Calculated properties

α-GaLiO₂ (No. 166) by evGW0 from r2SCAN -> lowest direct quasiparticle bandgap at the evGW₀ level 7.39 eV [lab value: GaLiO2 (orthorhombic, Pna21): band gap = 5.6 eV]
Al₂MgO₄ spinel by evGW0 from r2SCAN -> lowest direct quasiparticle bandgap at the evGW₀ level 9.07 eV
cubic perovskite YAlO3 (Pm-3m) by evGW0 from r2SCAN -> lowest direct quasiparticle bandgap at the evGW₀ level 6.16 eV
arsenopyrite-type RuSbTe by evGW0 from r2SCAN -> lowest direct quasiparticle bandgap at the evGW₀ level 1.12 eV [lab value: band gap = 0.5 eV]
Bi₂Ba₄O₉ (No. 2) by evGW0 from r2SCAN -> lowest direct quasiparticle bandgap at the evGW₀ level 2.79 eV
Cs₂As₃ (No. 69) by evGW0 from r2SCAN -> lowest direct quasiparticle bandgap at the evGW₀ level 1.73 eV
La3AlO6 (Cmc21) by evGW0 from r2SCAN -> lowest direct quasiparticle bandgap at the evGW₀ level 7.51 eV
CF₄ (No. 15) by evGW0 from r2SCAN -> lowest direct quasiparticle bandgap at the evGW₀ level 16.33 eV
wolframite-type TaScO₄ (No. 13) by evGW0 from r2SCAN -> lowest direct quasiparticle bandgap at the evGW₀ level 6.66 eV
Zn₄O₃S (No. 121) by evGW0 from r2SCAN -> lowest direct quasiparticle bandgap at the evGW₀ level 2.89 eV
Al₂SrO₄ (No. 4) by evGW0 from r2SCAN -> lowest direct quasiparticle bandgap at the evGW₀ level 7.76 eV [lab value: optical gap = 6.5 eV (onset of fundamental absorption in VUV spectra)]
C4H6O3N2 (P212121) by evGW0 from r2SCAN -> lowest direct quasiparticle bandgap at the evGW₀ level 7.35 eV